pyrite-type ruthenium ditelluride
functional: DFT-r2SCAN
volume per atom: 22.3 Å^3/atom
measured: volume 21.75 Å³/atom (diffraction)

LaBiSe2Cl2 (space group #99)
functional: PBE+D3(BJ)
volume per atom: 24.8 Å^3/atom

TlCaBr3 (space group Pm-3m)
functional: DFT-r2SCAN
volume per atom: 35.8 Å^3/atom

germanium carbide (GeC) (space group #166)
functional: PBE+D3(BJ)
volume per atom: 15.5 Å^3/atom

cubic germanium monoselenide, at 3 gigapascals
functional: MACE-MPA-0 (machine-learned potential)
volume per atom: 21.7 Å^3/atom
measured: GeSe (Pnma) at ambient pressure: volume 22.57 Å³/atom (diffraction)

AlInO3 (space group R32)
functional: DFT-PBEsol
volume per atom: 10.6 Å^3/atom

NaMgAlS3 (space group #15)
functional: DFT-PBEsol
volume per atom: 20.5 Å^3/atom

HgZnSe2 (space group #156)
functional: Stillinger-Weber (force field)
volume per atom: 25.3 Å^3/atom

A-type lanthanum(III) oxide, at 6 gigapascals
functional: vdW-DF-C09
volume per atom: 15.3 Å^3/atom
measured: La2O3 (Ia-3) at ambient pressure: volume 18.62 Å³/atom (diffraction)

Ba4CaZr5O15 (space group #65), +1% strain applied along the [001] axis
functional: PET-OMat-S (machine-learned potential)
volume per atom: 15.1 Å^3/atom

orthorhombic perovskite magnesium metagermanate, -1.5% strain applied along the [001] axis
functional: PBE+D3
volume per atom: 9.5 Å^3/atom
measured: unstrained MgGeO3 (C2/c): volume 10.88 Å³/atom (293 K, diffraction)

Co3NiAl4 (space group #146)
functional: EAM (force field)
volume per atom: 14.1 Å^3/atom